First-principles data

compound  space group  case  functional  remark  result  lab value
lithium nitride hydride  I41/a  -  PBE+D3(BJ)  -  energy of formation -0.48 eV per atom  -
As1 B2 N1  P-4m2  ε_biax = +1% in the (110) plane, all other strains zero  MACE-MPA-0+D3(BJ) (machine-learned potential)  doubtful: it relaxed to a cell whose proportions differ from the given one's by over 8%  energy relative to the unstrained cell 2.959 meV/atom; mean in-plane stress, positive in tension 4.924 GPa  -
C3 Nb1 Ta1 V1  P3m1  -  TPSS  -  density of states within about 0.2 eV of the Fermi level 0.413 states/eV per atom  -
Mg1 Se2 Sn1  P4/mmm  -  MACE-MPA-0 (machine-learned potential)  -  volume 24.7 Å³ per atom  -
Li2PdP2O7  Imma  +0.75% uniaxial strain along [100]  PET-OMAD-S (machine-learned potential)  -  volume 12.6 Å³ per atom  unstrained Li2PdP2O7 (Imma): volume = 11.42 Å³/atom (diffraction)
ZrNbCrN3  Imm2  on the lattice of TaNbCrN3  optB88-vdW  -  density of states within about 0.2 eV of the Fermi level 0.465 states/eV per atom; spin polarisation near the Fermi level 12.54 %; largest spin moment on one atom 2.194 μB  -
Hg2 S1 Se3 Zn2  Pm  -  DFT-PBEsol  -  energy of formation -0.43 eV per atom  -
cubic calcium titanium trioxide  -  -  DFT-PBEsol  -  bulk modulus 189 GPa  CaTiO3 (Pnma): bulk modulus = 176 GPa
Cd1 Mg2 Se8 Sn5  Pm  -  rev-vdW-DF2  doubtful  hole mass (harmonic mean over directions) 1.193 m_e  -
Ag1 Au1 Cu2  P3m1  -  DFT-PBE  -  density of states within about 0.2 eV of the Fermi level 0.297 states/eV per atom; mean Fermi velocity 10.79 10⁵ m/s  -
Re4 S1 Te7  Cm  -  DFT (r2SCAN)  -  density of states within about 0.4 eV of the Fermi level 0.308 states/eV per atom  -
Ca2 Cl1 Fe1 O3  -  atomically thin sheet, biaxial strain ε_∥ = -2%  DFT-PBE  doubtful  energy relative to the unstrained cell 8.355 meV/atom  -